Calculated properties

DFT-r2SCAN run on CaPt₂ZnSi (P4/nmm) finished: volume = 17.8 Å³ per atom
DFT-r2SCAN run on HgMn₃Se₃Te (P3m1), ferromagnetic order finished: volume = 28.1 Å³ per atom
DFT-PBEsol run on AuPd₂CuSn₂ (P3m1), uniaxial strain ε = -0.5% along [1-100] finished: volume = 16.7 Å³ per atom
DFT-PBEsol run on TiNi5Cu2 (I4/mmm), +1.6% biaxial strain in the (001) plane finished: volume = 11.1 Å³ per atom
DFT (LDA) run on zinc-blende CdS (F-43m), +3% uniaxial strain along [110] finished: volume = 24.3 Å³ per atom; vs measured: unstrained CdS (F-43m): volume 24.81 Å³/atom (diffraction)
PET-MAD-S 1.6 (machine-learned potential) run on Mg₂LaAs₂ (P-3m1), +1.5% (0001) biaxial strain finished: volume = 24.6 Å³ per atom
DFT-PBEsol run on GdCuSTe (R-3m) finished: volume = 23.1 Å³ per atom
PET-OMAD-S (machine-learned potential) run on Mg₃Zr₂TaZn₃Sn₃ (P-1), P-1 ordering, 44% unlike pairs finished: volume = 18.6 Å³ per atom